Simulation summary

At the GGA-PBEsol level, the (110) face of tetragonal Ir2CuZn [#99] (d_slab = 7.7 Å) shows a surface energy γ of 2.4 J/m².
According to MS-B86bl, the (110) face of L21 TaCo2Ga (d_slab = 8.3 Å) (remark: doubtful) has a vacuum work function of 4.5 eV.
According to r²SCAN, Sn_Ge (4-fold site) in monoclinic Ca2PtGe2 [#12] (1 of 12 replaced) has a cell length a of 10.72 angstrom, a unit cell dimension b of 4.403 angstrom, a unit-cell edge length c of 10.56 angstrom, an average distance from the dopant site to its 4 nearest neighbors of 2.746 angstrom and a relative change in volume per atom of 1.517 %.
According to r²SCAN, P_O in α-BeO (1 of 36 replaced) has an energy of substitution of 11.6 eV.
According to r²SCAN, the (0001) face of hexagonal Mg3Zr4 [#176] (d_slab = 7.5 Å) has a surface energy γ of 1.3 J/m².
At the r2SCAN+SOC level, Mg substituting for Sc (next to 12 Al, 3 La and 1 Sc) in LaSc3Al8 [Cm] (1 in 9) shows an energy of substitution of 1.1 eV.
According to r²SCAN, the (10-10) face of hexagonal ordered Sn0.5Ge0.5 [#186] (H-capped slab of thickness 7.5 Å) has a centre-to-centre vertical distance between the film's highest and lowest atoms other than hydrogen of 6.131 angstrom and a d_min (non-H atoms only) of 2.632 angstrom.
According to r²SCAN, Te_As (site 6 of 6) in trigonal ordered Ga0.5Al1.5BAs3 [#156] (1 of 18 replaced) (remark: doubtful) has an energy of substitution of 1.8 eV.
According to rSCAN, rhombohedral CrSiTe3 [#148] has a maximum local spin moment of 3.308 μB. In the lab, it shows an ordered moment of 2.86 μB (layered rhombohedral, single crystal, for Cr, 2 K, dc magnetization).
At the GGA-PBEsol level, RuIrPd [P3m1] shows an electronic density of states near the Fermi level (within about 0.2 eV) of 1.057 states/eV per atom, a VRH shear modulus G of 141.4 GPa, a modulus of elasticity (Hill average) of 366.7 GPa, a C11 of 554.4 GPa, a C12 of 205.1 GPa and a C13 of 165.8 GPa.
At the HSE06+D3(BJ) level, monoclinic Se2S [#4] shows a calculated widest gap in the density of states around E_F of 2.291 eV and a calculated electronic gap between occupied and empty levels of 2.291 eV.
At the WC level, Ni_Al in rhombohedral perovskite LaAlO3 (doped with 25% nickel) shows a total spin moment m_s of the cell of 1 μB and a maximum local spin moment of 0.754 μB.